When AgF3 (P6322) is calculated with MACE-MPA-0 (machine-learned potential), the lowest zone-centre optic mode frequency (negative when imaginary) is 113.8 1/cm.

We ran DFT (r2SCAN) on Ti2Pt2GeSi (R3m) (-3% biaxial strain in the (0001) plane) and found that its calculated min. direct gap is 1.488 eV.

When FeIr7 (Fm-3m) (at 20 GPa) is calculated with BEEF-vdW (remark: not the ground state), the spin polarisation of the electronic states near the Fermi level is 21.81 % and the maximum spin magnetic moment on a single atom is 2.866 μB.

When B2NAs (I-42d) is calculated with DFT (r2SCAN), the volumetric mass density is 4.912 g/cm³, the mean distance to the closest neighbouring atom is 1.751 angstrom, the length of lattice vector a is 4.242 angstrom, the length of lattice vector c is 8.307 angstrom and the mean bond length between the As site and its 4 nearest neighbours is 2.026 angstrom.

When Ga2AlP2As (I-4m2) (-1.5% biaxial strain in the (001) plane) is calculated with GFN1-xTB (tight binding), the E_strain is 3.247 meV atom⁻¹ and the average in-plane stress (tensile positive) is -1.558 GPa.

We ran DFT (PBEsol) on Au2Ag2Al (I4/mmm) and found that its formation energy is -0.21 eV/atom.

When Fe2Si (P-3m1) is calculated with HSE12s (remark: doubtful: the cells may be in different spin or electronic states, so their differences needn't come from the stated change), the D(E) averaged from about 0.2 eV below to about 0.2 eV above EF is 0.420 states/eV per atom, the spin polarisation of the electronic states near the Fermi level is -51.08 % and the maximum spin magnetic moment on a single atom is 3.273 μB.

When Cs4SiGeS6 (Cm) (at 8 GPa) is calculated with hybrid DFT (HSE06), the calculated E_gap is 3.72 eV.

When HfZr2RuN4 (P-6m2) (on the lattice of HfZr2TiN4) is calculated with hybrid DFT (HSE06), the calculated E_gap is 0.00 eV.

When BeAl2Te2Se2 (P1) is calculated with PET-OMat-S (machine-learned potential), the shear sound speed (polycrystalline) is 2.432 km/s and the Debye temperature from elastic constants is 270.2 K.

When Mg2ZnCdPt2O8 (Imm2) (+1% uniaxial strain along [010]) is calculated with DFT (PBEsol) (remark: doubtful), the low-frequency dielectric constant is 10.4.

When Ta2Si (I4/mcm) (+2.4% uniaxial strain along [100]) is calculated with rSCAN, the D(E) averaged from about 0.2 eV below to about 0.2 eV above EF is 0.502 states/eV per atom, the E_strain is 6.687 meV atom⁻¹ and the uniaxial tensile stress (negative in compression) is 5.694 GPa.

When BaPt2Cd (R-3m) is calculated with DFT (PBEsol), the incompressibility is 61 GPa.

When CaRuPtSi2 (I-4m2) is calculated with MACE-MPA-0 (machine-learned potential) (remark: without LO-TO splitting), the top zone-centre optical mode is 366 1/cm.

We ran hybrid DFT (HSE06) on Ag2ZnTiS4 (I-4) and found that its electron effective mass m* is 0.78 m_0.

When Ba2CuO2Cl (R-3m) is calculated with DFT (PBEsol), the average volume per atom is 24.2 Å³ per atom. Measurements on it find a volume of 24.99 Å³/atom (diffraction).